Simulation summary

When undoped O5Ta2 (phase not stated) is measured, the band gap is 4.0 eV (approximate). AM05 predicts that the neutral V(O) defect (site 1 of 3) in O5Ta2 [Pbam] (periodic cell with 28 atoms) has a calculated largest gap near E_F of 2.455 eV and a calculated E_LUMO − E_HOMO of 0.023 eV.
In the lab, undoped GeTe (R3m) shows an optical gap of 0.8 eV (crystalline, approximate absorption edge, probably Burstein-shifted above the true gap). DFT (PBE) gives the neutral V(Ge) defect in alpha-GeTe [R3m] (-1.5% biaxial strain in the (0001) plane, 32-atom supercell) a calculated largest gap near E_F of 0.269 eV and a calculated E_LUMO − E_HOMO of 0.000 eV.
PBEsol+D3 predicts that Zn substituting for Cd (next to 1 Se and 3 Te) in Cd2SeTe [R3m] (1 in 14) has a calculated largest gap near E_F of 0.366 eV and a calculated E_LUMO − E_HOMO of 0.366 eV.
HSE06 hybrid DFT gives the Pb(In) defect (site 2 of 2) in ordered In0.4Ga0.2Al0.4N [R3m] (substitution level 1/6) (remark: doubtful: the moment doesn't fit the electron count, so bands are partly filled on this k-mesh) a calculated largest gap near E_F of 0.686 eV, a calculated E_LUMO − E_HOMO of 0.000 eV, a net spin magnetization integrated over the cell of 0.778 Bohr magnetons and a maximum local spin moment of 0.224 Bohr magnetons.
When GeO2 (P42/mnm) is measured, the band gap is 4.6 eV (rutile, single crystal, spectroscopic ellipsometry). HSE06@PBE gives tetragonal GeO2 a calculated largest gap near E_F of 2.933 eV and a calculated E_LUMO − E_HOMO of 2.933 eV.
LAK predicts that the neutral As(Al) defect (site 3 of 3) in ordered In0.4Al0.6As [Cm] (periodic cell with 30 atoms) has a calculated largest gap near E_F of 0.839 eV and a calculated E_LUMO − E_HOMO of 0.839 eV.
r2SCAN meta-GGA predicts that the neutral V(Se) defect (site 2 of 6) in CdMg3Se6Zn2 [P3m1] (periodic cell with 36 atoms) has a calculated largest gap near E_F of 1.853 eV and a calculated E_LUMO − E_HOMO of 1.853 eV.
r2SCAN meta-GGA predicts that the Ga(Sn) defect in kesterite-type Cu2S4SnZn (substitution level 1/4) has a calculated largest gap near E_F of 0.653 eV and a calculated E_LUMO − E_HOMO of 0.000 eV.
optB88-vdW gives the neutral V(La) defect in LaO8Si2Ta [I-4m2] (periodic cell with 48 atoms) a calculated largest gap near E_F of 3.253 eV and a calculated E_LUMO − E_HOMO of 0.000 eV.
In the lab, undoped Cl2Mg (R-3m) shows a band gap of 9.2 eV. PBE+D3(BJ) gives the neutral V(Mg) defect in α-Cl2Mg [R-3m] (+2% biaxial strain in the (0001) plane, 36-atom supercell) a calculated largest gap near E_F of 5.225 eV and a calculated E_LUMO − E_HOMO of 0.000 eV.
DFT (PBEsol) predicts that the Pt(Li) defect in LiO6SbZn3 [R-3c] (substitution level 1/4) has a calculated largest gap near E_F of 1.014 eV and a calculated E_LUMO − E_HOMO of 0.000 eV.
r2SCAN0 predicts that Ge2SbScTe5 [P3m1] has a calculated largest gap near E_F of 1.310 eV and a calculated E_LUMO − E_HOMO of 1.310 eV.
HSE06 hybrid DFT gives BiNaTe2 [R-3m] a calculated largest gap near E_F of 1.749 eV and a calculated E_LUMO − E_HOMO of 1.749 eV.
In the lab, undoped S2Sn (CdI2 type, P-3m1) shows a band gap of 2.22 eV (single crystal, 300 K, indirect, allowed transitions, optical absorption). PBE+D3(BJ) predicts that the Hf(Sn) defect in 2H-S2Sn (substitution level 1/9) has a calculated largest gap near E_F of 0.944 eV and a calculated E_LUMO − E_HOMO of 0.944 eV.
HSEsol gives SSeSi [P3m1] a calculated largest gap near E_F of 1.296 eV and a calculated E_LUMO − E_HOMO of 1.296 eV.
WC predicts that ScInAl2N4 [I-4] has a calculated largest gap near E_F of 2.667 eV and a calculated E_LUMO − E_HOMO of 2.667 eV.
HSE06 hybrid DFT gives the As(Te) defect in BiKTe2 [R-3m] (1-in-14 doping, with -0.8% equibiaxial strain parallel to (0001)) a calculated largest gap near E_F of 1.201 eV, a calculated E_LUMO − E_HOMO of 0.280 eV, a net spin magnetization integrated over the cell of 1 Bohr magnetons and a maximum local spin moment of 0.188 Bohr magnetons.
PBE0 predicts that the neutral Si(N) defect (site 8 of 8) in ordered Ge0.5Si2.5N4 [Pm] (periodic cell with 28 atoms) (remark: doubtful) has a calculated largest gap near E_F of 2.208 eV.
HSE06 hybrid DFT gives the Bi(S) defect (site 2 of 3) in ordered W0.5Mo0.5S1.5Se0.5 [P3m1] (3.7% Bi doping) (remark: doubtful: the step to a band edge, which was taken from another method's bands, may not hold here) a calculated largest gap near E_F of 0.835 eV and a calculated E_LUMO − E_HOMO of 0.404 eV.
In experiments on undoped ClK (Fm-3m), the band gap is 8.7 eV (single crystal, direct). r2SCAN+D3(BJ)-ATM gives the O(Cl) defect in ClK [Immm] (1-in-16 doping, with -1% equibiaxial strain parallel to (110)) a calculated largest gap near E_F of 2.883 eV and a calculated E_LUMO − E_HOMO of 1.888 eV.
Measurements on NiO4W (P2/c) find an optical gap of 3.0 eV (from a Tauc plot that assumes an indirect gap, at room temperature, by optical absorption, on a platelet of compacted powder). HSE06 hybrid DFT predicts that the neutral V(Ni) defect in monoclinic NiO4W (periodic cell with 24 atoms) (remark: not the ground state) has a calculated largest gap near E_F of 2.257 eV, a calculated E_LUMO − E_HOMO of 0.000 eV, a net spin magnetization integrated over the cell of 4 Bohr magnetons and a maximum local spin moment of 1.649 Bohr magnetons.
DFT-LDA gives Ba2O9SrTi3 [Pmm2] a calculated largest gap near E_F of 1.710 eV and a calculated E_LUMO − E_HOMO of 1.710 eV.
Experiment gives undoped Al2O3 (α (corundum), R-3c) a band gap of 9.0 eV (approximate value). DFT (PBE) gives a neutral O vacancy (site 1 of 3) in Al2O3 [R3m] (35-atom cell) a calculated largest gap near E_F of 3.436 eV and a calculated E_LUMO − E_HOMO of 3.436 eV.
HSE06@PBE predicts that the neutral V(Se) defect (site 5 of 5) in ordered W0.75Mo0.25S0.75Se1.25 [P3m1] (periodic cell with 36 atoms) (remark: doubtful) has a calculated largest gap near E_F of 0.652 eV.
Measurements on undoped NY (Fm-3m) find a band gap of 1.5 eV. HSE03 predicts that the Si(N) defect in NY [P6_3/mmc] (substitution level 1/24) has a calculated largest gap near E_F of 0.815 eV, a calculated E_LUMO − E_HOMO of 0.815 eV, a net spin magnetization integrated over the cell of 1 Bohr magnetons and a maximum local spin moment of 0.213 Bohr magnetons.
HSE06 hybrid DFT gives the I(Se) defect (next to 3 Bi) in a sheet of Bi3SbSe3Te3 (substitution level 1/6) a calculated largest gap near E_F of 1.004 eV and a calculated E_LUMO − E_HOMO of 0.000 eV.
HSE06 hybrid DFT gives ordered Ge1.5Si1.5N4 [Pm] a calculated largest gap near E_F of 5.092 eV and a calculated E_LUMO − E_HOMO of 5.092 eV.
In the lab, undoped Ba2O6ScTa (Fm-3m) shows a band gap of 4.66 eV (powder, diffuse reflectance). RPBE predicts that the neutral V(O) defect (next to 1 Ta) in Ba2O6ScTa [Amm2] (periodic cell with 30 atoms) has a calculated largest gap near E_F of 1.336 eV and a calculated E_LUMO − E_HOMO of 0.000 eV.
PBE+D3(BJ) predicts that the F(S) defect (site 6 of 6) in ordered SnS1.5Se0.5 [P3m1] (substitution level 1/18) (remark: doubtful) has a calculated largest gap near E_F of 0.303 eV.
In the lab, unstrained AlP (F-43m) shows a band gap of 2.45 eV (300 K, indirect). DFT (PBEsol) gives AlP [Imm2] (-1% biaxial strain in the (110) plane) a calculated largest gap near E_F of 1.305 eV and a calculated E_LUMO − E_HOMO of 1.305 eV.
In experiments on undoped O2Si (P42/mnm), the optical gap is 8.75 eV (single crystal, 290 K, optical absorption threshold). r2SCAN meta-GGA predicts that the neutral V(Si) defect in stishovite (O2Si) [P4_2/mnm] (periodic cell with 24 atoms) (remark: doubtful: the moment doesn't fit the electron count, so bands are partly filled on this k-mesh) has a calculated largest gap near E_F of 6.361 eV and a calculated E_LUMO − E_HOMO of 0.000 eV.
PBE+D3 predicts that a neutral Zn vacancy in CdHgZnS3 [P3m1] (24-atom cell) (remark: doubtful: the moment doesn't fit the electron count, so bands are partly filled on this k-mesh) has a calculated largest gap near E_F of 0.903 eV and a calculated E_LUMO − E_HOMO of 0.000 eV.